Q: What does optB88-vdW give for Y6ScInN8 (yttrium scandium indium nitride) in P2/m, no. 10?
A: The volume per atom is 14.2 Å³/atom.

Q: What does PET-MAD-S 1.6 (machine-learned potential) give for AgCu2AuSn2 intermetallic in I4mm, no. 107 ((100) biaxial strain, ε = +1%)?
A: The volume per atom is 18.4 Å³/atom.

Q: What does PBE give for HInO2 in Pa-3?
A: The computed band gap is 1.80 eV.
When HInO2 (phase not stated) is measured, the band gap is 3.7 eV.

Task: estimate the PBEsol result for ScCu2InO4 in P2/m (-4.5% uniaxial strain along [100], other dimensions held).
Answer: average electron effective mass 0.64 m_e

Q: What does PBEsol give for HfWTi2Si4 in Pm (-3% biaxial strain in the (001) plane)?
A: The unit-cell parameter a is 4.843 Å, the b-axis length is 3.573 Å, the lattice parameter c is 6.677 Å, the theoretical density is 8.198 g cm⁻³, the average nearest-neighbour interatomic distance is 2.429 Å and the d_min(Hf–first shell) is 2.551 Å.

Q: What does PBEsol give for RuCo intermetallic in Pm-3m, no. 221?
A: The ΔEf is 0.35 eV atom⁻¹.

Q: What does HSE06@PBE give for a sheet of MoWTe4 (-1.5% biaxial strain in its plane)?
A: The computed smallest direct gap is 1.732 eV.

Task: estimate the MACE-MPA-0+D3(BJ) (machine-learned potential) result for OsSnO in Pmn21 (+1.2% biaxial strain in the (001) plane).
Answer: strain energy 2.247 meV/atom and average in-plane stress (tensile positive) 1.958 GPa

Task: estimate the LDA result for MnCo in P-6m2.
Answer: volume per atom 9.8 Å³/atom

Task: estimate the PBEsol result for monoclinic HfO2 (under an applied pressure of 12 GPa).
Answer: longest O bond length in the first coordination shell 2.159 Å and volume change -6.614 %

Task: estimate the r2SCAN+rVV10 result for FeRu intermetallic in Pm-3m, no. 221 (remark: doubtful).
Answer: bulk modulus 237 GPa

Task: estimate the MACE-MPA-0 (machine-learned potential) result for AlPt3 in Pm-3m.
Answer: ΔEf -0.70 eV atom⁻¹
As measured, AlPt3 (P4/mbm) has a formation enthalpy of -280 kJ/mol (quoted from the de Boer 1988 and Pretorius 1991 compilations).

Q: What does PET-OMat-S (machine-learned potential) give for BAl5N5P in P3m1, no. 156 (+2.4% strain applied along the [0001] axis)?
A: The strain energy is 6.573 meV/atom and the uniaxial stress (tension positive) is 8.064 GPa.

Q: What does PBE give for HfZrSnO6 (hafnium zirconium tin oxide) in P3m1, no. 156 (under an applied pressure of 10 GPa)?
A: The average electron effective mass is 0.77 m_e.

Task: estimate the GLLB-SC result for CuTaS3 in Pnma (-2.25% uniaxial strain along [001]) (remark: doubtful).
Answer: reciprocal of the direction-averaged inverse hole effective mass 0.804 m_e

Q: What does PBE give for V5Mn5Si6 (vanadium manganese silicide) in P31m, no. 157 (remark: not the ground state)?
A: The ΔEf is -0.44 eV atom⁻¹.